According to DFT-r2SCAN, RaPbSe2 (space group R-3m, rhombohedral) has an a of 4.615 Å, a lattice parameter c of 22.49 Å, a density ρ of 7.099 g/cc and a mean nearest-neighbour (NN) spacing of 3.215 Å.
According to DFT-r2SCAN, MgAgZn (space group Imma, orthorhombic) has an a of 5.142 Å, a length of lattice vector b of 5.462 Å, a lattice parameter c of 7.430 Å, a density ρ of 6.289 g/cc and a mean nearest-neighbour (NN) spacing of 2.754 Å.
According to DFT-PBEsol, Ta2CoP (space group Amm2, orthorhombic) has an a of 3.470 Å, a length of lattice vector b of 3.438 Å, a lattice parameter c of 9.394 Å, a density ρ of 13.39 g/cc and a mean nearest-neighbour (NN) spacing of 2.372 Å.
According to DFT-r2SCAN, Sr2AlO3H (space group I4mm, tetragonal) has an a of 3.754 Å, a lattice parameter c of 12.84 Å, a density ρ of 4.611 g/cc and a mean nearest-neighbour (NN) spacing of 2.128 Å.
According to r²SCAN+D3(BJ), Mo2S2SeTe (space group Cm, monoclinic) has an a of 13.05 Å, a length of lattice vector b of 3.292 Å, a lattice parameter c of 5.691 Å, a density ρ of 6.345 g/cc, a mean nearest-neighbour (NN) spacing of 2.478 Å and an angle β between the conventional lattice vectors a and c of 98.08 °.
According to DFT-HSE06, CaZrHf2O7 (space group C2, monoclinic) (+2% (001) biaxial strain) has an a of 6.952 Å, a length of lattice vector b of 9.454 Å, a lattice parameter c of 5.370 Å, a density ρ of 5.743 g/cc, a mean nearest-neighbour (NN) spacing of 2.008 Å and a min. O–1NN distance of 1.957 Å.
At the DFT-r2SCAN level, GaAlN2 (space group R-3m) shows an a of 2.922 Å, a lattice parameter c of 14.32 Å, a density ρ of 5.868 g/cc, a mean nearest-neighbour (NN) spacing of 2.052 Å, a min. Ga–1NN distance of 2.097 Å and a distance from Ga to its farthest first-shell neighbor of 2.097 Å.
According to DFT-r2SCAN, Pb2SnSSe2 (space group Imm2) has an a of 4.277 Å, a length of lattice vector b of 6.059 Å, a lattice parameter c of 12.96 Å, a density ρ of 7.148 g/cc, a mean nearest-neighbour (NN) spacing of 2.928 Å and a mean separation ⟨d⟩ between selenium and its 6 closest neighbors of 3.062 Å.
At the rVV10 level, Zr2TiSe6 (space group C2/m, monoclinic) shows an a of 13.90 Å, a length of lattice vector b of 3.751 Å, a lattice parameter c of 8.933 Å, a density ρ of 5.213 g/cc, a mean nearest-neighbour (NN) spacing of 2.652 Å and an angle β between the conventional lattice vectors a and c of 105.6 °.
According to r²SCAN+rVV10, SrPb2O2I2 (space group C2/m) (+2% biaxial strain in the (001) plane) has an a of 13.68 Å, a length of lattice vector b of 4.184 Å, a lattice parameter c of 8.712 Å, a density ρ of 6.497 g/cc, a mean nearest-neighbour (NN) spacing of 2.557 Å and a min. I–1NN distance of 3.247 Å.
According to DFT-r2SCAN, Ge3Si11 (space group R3m, rhombohedral) has an a of 3.880 Å, a lattice parameter c of 66.50 Å, a density ρ of 3.027 g/cc and a mean nearest-neighbour (NN) spacing of 2.364 Å.
At the DFT-HSE06 level, Sn3Si2Ge (space group Imm2) (-1.5% biaxial strain in the (001) plane) shows an a of 4.211 Å, a length of lattice vector b of 12.54 Å, a lattice parameter c of 6.125 Å, a density ρ of 4.979 g/cc, a mean nearest-neighbour (NN) spacing of 2.497 Å and a min. Si–1NN distance of 2.395 Å.
According to DFT-HSE06, M-YTaO4 (space group C2/c) (at 1.5 GPa) has an a of 6.948 Å, a length of lattice vector b of 10.91 Å, a lattice parameter c of 5.038 Å, a density ρ of 7.633 g/cc, a mean nearest-neighbour (NN) spacing of 1.955 Å and a min. O–1NN distance of 1.857 Å. In experiments on YTaO4 (C2/c), b = 10.922 Å (powder X-ray diffraction, on the paper's own axes). In experiments on YTaO4 (phase not stated) at ambient pressure, the density is 7.5 g/cm³ (Nb-activated phosphor).
At the DFT-r2SCAN level, Al2PAs (space group P3m1) (+1.5% uniaxial strain along [0001]) shows an a of 3.922 Å, a lattice parameter c of 6.563 Å, a density ρ of 3.037 g/cc, a mean nearest-neighbour (NN) spacing of 2.407 Å, a min. P–1NN distance of 2.397 Å and a distance from P to its farthest first-shell neighbor of 2.399 Å.
According to DFT-r2SCAN, Al4N3P (space group P-43m, cubic) (external pressure of 12 GPa) has an a of 4.551 Å, a density ρ of 3.188 g/cc, a mean nearest-neighbour (NN) spacing of 1.947 Å, a min. Al–1NN distance of 1.917 Å, a distance from Al to its farthest first-shell neighbor of 2.154 Å and a volume change of -6.276 %.
According to DFT-PBEsol, Ti2Rh4SiGe (space group Cmmm, orthorhombic) (+0.75% (001) biaxial strain) has an a of 5.587 Å, a length of lattice vector b of 7.144 Å, a lattice parameter c of 5.527 Å, a density ρ of 9.154 g/cc, a mean nearest-neighbour (NN) spacing of 2.651 Å and a min. Si–1NN distance of 2.647 Å.